Calculated properties

NiPtGe₂ in Pmn2₁, (010)-oriented surface, d_slab = 16.7 Å
functional: PBE
density of states within about 0.2 eV of the Fermi energy: 0.422 states/eV per atom

Ti₂CaO₅ in Pmmn, (010)-oriented surface, d_slab = 17.6 Å
functional: MACE-MPA-0 (machine-learned potential)
E_surf: 0.6 J/m^2

W2Mo2SSe7 in Cm
functional: r2SCAN+rVV10
calculated widest band gap in the vicinity of the Fermi level: 0.875 eV
calculated HOMO-LUMO gap: 0.875 eV

ordered CdSe₀.₂Te₀.₈ in R3m
functional: PBEsol
remark: doubtful: the gap is so narrow that the bands may be inverted
CBM effective mass: 0.03 m₀

BaCa2Sb2 in P-3m1, (11-20) surface, 7.6 Å film
functional: LDA
E_surf: 0.7 J/m^2

AuH₄CoO₄ in P1̄, nanosheet, layer count 2
functional: LDA+U
ionization potential (IP): 3.9 eV

FeMnVTi in P4mm
functional: AM05
remark: doubtful
density of states within about 0.2 eV of the Fermi energy: 0.287 states/eV per atom

3R-MoSe2 in R3m, sheet, 4 layers
functional: HSE06@PBE
calculated minimum direct band gap: 1.954 eV
experiment: bulk MoSe2 (P63/mmc): smallest direct gap 1.57 eV (300 K, A exciton transition energy, exciton binding not added)

monoclinic AlNbO4 in C2/m, (001) surface, 18.5 Å film
functional: PET-OMat-S (machine-learned potential)
E_surf: 0.7 J/m^2

Nb3Te4 in P63/m, (0001) surface, 7.3 Å film
functional: PBE
work function Φ: 4.4 eV

LaCoO3 in R-3c
functional: CHGNet 0.3.0 (machine-learned potential)
mean atomic volume: 12 Å³/atom
experiment: LaCoO3 (Pm-3m): volume 11.15 Å³/atom (diffraction)

Ta2O5 in Cmmm, (010) surface, 13.0 Å film
functional: LDA
ionization potential (IP): 5.9 eV

Ta₆B₄AlSi in C2/m
functional: LDA
remark: doubtful: the cell and its end members may not have kept one structure
formation energy referenced to the P3̄m1 phases of Ta₃B₂Si and Ta₃B₂Al: 10.49 meV per atom

Sn₃Cd₃Cu₂O₈ in C2, substitutional Al on the Sn site (site 2 of 2), 1 out of 6
functional: MACE-MPA-0+D3(BJ) (machine-learned potential)
energy of substitution: -2.4 eV

SnPbSi4C3Ge3 in Cm
functional: r2SCAN+D3(BJ)
remark: doubtful: it includes the strain energy of another functional's geometry
formation energy referenced to the Cm phases of Sn₂Si₄C₃Ge₃ and Pb₂Si₄C₃Ge₃: 51.85 meV per atom

Pt₃Ni₅GeSi₇ in Pm
functional: PBE
density of states within about 0.4 eV of the Fermi energy: 0.324 states/eV per atom
formation energy referenced to the Pm phases of Ni₈GeSi₇ and Pt₈GeSi₇: 4.952 meV per atom